At the PET-OMAD-S (machine-learned potential) level, CdZn4S3Te2 [R3m] shows a compression modulus of 59 GPa.
At the r²SCAN+SOC level, Ca₃AuN [Pm3̄m] (+2.4% uniaxial strain along [001]) shows a volume per atom of 22 Å3/atom. Experiment gives unstrained Ca3AuN (Pm-3m) a volume of 22.42 Å³/atom (diffraction).
According to rVV10, Pt2Se3Te [P3m1] (at 0.5 GPa) (remark: without LO-TO splitting) has a highest-frequency Γ mode without LO–TO splitting of 201 1/cm.
At the OFR2 level, CoNiTe₂O₂ [P4mm] shows a magnetic moment per atom of 0.1 μ_B/atom.
At the PET-OMat-S (machine-learned potential) level, K₂Mg₃GeP₄ [C222] shows a lowest zone-center optical phonon frequency (negative if imaginary) of 50.80 1/cm, an average lattice thermal conductivity at room temperature of 1.284 W m⁻¹ K⁻¹ and a mean κ_lat of the monoisotopic crystal at room temperature of 1.308 W m⁻¹ K⁻¹.
At the PBEsol level, fcc Au (+1.5% uniaxial strain along [111]) shows a ρ(300 K) of 2 micro-ohm cm. Measurements on unstrained Au (fcc, Fm-3m) find a resistivity of 2.2 μΩ cm (293 K).
According to PBEsol, TiTaZrAl₅ [P4/mmm] has a compression modulus of 121 GPa.
According to PBEsol, TiWCu [P4/nmm] (+1.2% biaxial strain in the (110) plane) has a ρ(300 K) of 14 micro-ohm cm.
According to MACE-MPA-0 (machine-learned potential), Ga₂Sc₃N₅ [R3m] has a lowest zone-center optical phonon frequency (negative if imaginary) of 45.10 1/cm.
According to MS1, Ca₂PdCuP₂ [P6̄m2] has an E_form of -0.9 eV/atom.
According to DD-PBE0, ZnHgO₂ [C2/c] has a calculated direct band gap of 2.279 eV.
At the HSE06 level, MgSnO₃ [P2₁/m] (-2.4% uniaxial strain along [010]) shows a calculated band gap of 4.3 eV. Experiment gives MgSnO3 (phase not stated) an optical gap of 3.38 eV (film, direct allowed, spray-deposited from 1:1 Mg:Sn solution, annealed at 500 C, Tauc plot).
At the r²SCAN level, In₇As₄Sb₃ [R3m] shows a volume per atom of 31 Å3/atom.
At the PBEsol level, CaZrSiGeO₇ [P1] shows a volume per atom of 13 Å3/atom.
At the WC level, MgTe [F4̄3m] shows a highest phonon frequency at q = 0 for the cell used in the calculation of 293.6 1/cm.
At the r²SCANh level, In₃GaP₄ [Amm2] (on the lattice of In3GaAs4) shows a calculated band gap of 0.9 eV. As measured, In0.75Ga0.25P (P63mc) has a band gap of 1.6 eV (nanostructure, 10 K, photoluminescence assigned to band-to-band emission).
According to r²SCAN, MoSnS₃Se [C2/m] has an average distance from the Mo site to its 6 nearest neighbors of 2.464 Å.
According to r²SCAN+D3(BJ)-ATM, K₃AuSe₂ [R3̄c] has an average ε∞ of 3.548, a directionally averaged long-wavelength refractive index of 1.884 and a ne − no of 0.378.
At the HSE06 level, Zr₃Se₄TeS [Cm] shows a calculated band gap of 0.8 eV.
According to r²SCAN, SrNiRuGe2 [I-4m2] (+3% biaxial strain in the (001) plane, other dimensions held) has a lowest zone-center optical phonon frequency (negative if imaginary) of 112.0 1/cm.
According to PET-OMat-S (machine-learned potential), In₃Ga₂Tl₂P₇ [R3m] (remark: without LO-TO splitting) has a highest-frequency Γ mode without LO–TO splitting of 343 1/cm.
According to RPA@r²SCAN, TiPtGe [P6̄m2] has an E_form of -0.8 eV/atom.
At the vdW-DF-cx level, La6Tl3In [Pmm2] shows an E_form of -0.3 eV/atom.
According to WC, LiHg₂BSe₄ [I4̄] (-1.5% biaxial strain in the (001) plane) has a volume per atom of 22 Å3/atom.